Calculated properties

According to PBE, the (110) surface plane of cubic RuMo [#221] (d$_{slab}$ = 6.6 Å) has a density of states within about 0.2 eV of the Fermi level of 1.563 states/eV per atom, a spin polarisation near the Fermi level of 11.99 % and a largest spin moment on one atom of 0.211 μB.

According to PBE, the (110) surface of rock-salt LaAs [Fm-3m] (6.6 Å film) has a surface energy of 1.2 J/m².

According to PBEsol, the (11-20) surface plane of rhombohedral GeSe (d$_{slab}$ = 11.7 Å) has an electron affinity of 4.3 eV. Experimentally, GeSe (Pnma) has an electron affinity of 4.27 eV (ionisation energy less the band gap).

At the PBE level, the (11-20) surface plane of trigonal GaNbC$_2$ [#164] (d$_{slab}$ = 5.3 Å) (remark: doubtful: it includes the strain energy of another functional's geometry) shows a surface energy of 1.7 J/m².

At the PBE level, tetragonal RuTiSr$_2$O$_6$ [#123] shows a density of states within about 0.4 eV of the Fermi level of 0.375 states/eV per atom, a spin polarisation near the Fermi level of -2.45 % and a largest spin moment on one atom of 0.134 μB.

According to PBE, the (100) surface plane of orthorhombic Ga$_2$S$_3$ [#44] (d$_{slab}$ = 12.6 Å) has a calculated band gap of 2.0 eV. When bulk Ga2S3 (α) is measured, the band gap is 3.42 eV (77 K, transmission and reflectivity).

At the WC level, the (11-20) surface plane of rhombohedral AlInO$_3$ [#160] (d$_{slab}$ = 4.9 Å) shows an electron affinity of 4.9 eV.

According to PBE, the (100) surface plane of orthorhombic NiCo$_2$Fe$_3$ [#65] (d$_{slab}$ = 5.8 Å) has a surface energy of 2.2 J/m².

At the PET-OMat-S (machine-learned potential) level, the (001) surface plane of baddeleyite-type TaNO (d$_{slab}$ = 5.1 Å) shows a surface energy of 1.5 J/m².

According to PBE, the (001) surface plane of cubic MnTe$_2$ [#205] (d$_{slab}$ = 6.4 Å) has a mean distance to the nearest neighbour of 2.706 Å, a distance between the film's outermost nuclei of 5.117 Å and a shortest distance between two atoms of 2.688 Å.

At the SCAN level, cubic BaZrO3 [Pm-3m] shows a calculated widest gap near the Fermi level of 3.661 eV and a calculated gap between filled and empty levels of 3.661 eV. When it is measured, the band gap is 5.3 eV (cubic perovskite).

According to r2SCAN+D3(BJ), a two-dimensional crystal of monoclinic HfSSe [#11] (1 monolayer) has a hole mass (harmonic mean over directions) of 0.227 m_e.

At the r2SCAN+rVV10 level, the (11-20) surface plane of hexagonal FeNi [#187] (d$_{slab}$ = 7.4 Å) (remark: doubtful: it includes the strain energy of another functional's geometry) shows a surface energy of 2.5 J/m².

At the PBE+D4 level, a V$_{\mathrm{P}}^{×}$ center in trigonal Al$_2$Ga$_2$N$_3$P [#156] (32-atom simulation cell) shows a density of states within about 0.4 eV of the Fermi level of 0.110 states/eV per atom.

At the PBEsol level, the (10-10) surface plane of hexagonal CoTiSi [#189] (d$_{slab}$ = 5.2 Å) shows a surface energy of 3.2 J/m².

At the PBEsol level, FeMo [Pm-3m] shows a density of states within about 0.4 eV of the Fermi level of 1.098 states/eV per atom, a spin polarisation near the Fermi level of 36.46 %, a largest spin moment on one atom of 1.785 μB and an energy of mixing from Mo and Fe in the Im-3m structure of 174.0 meV/atom.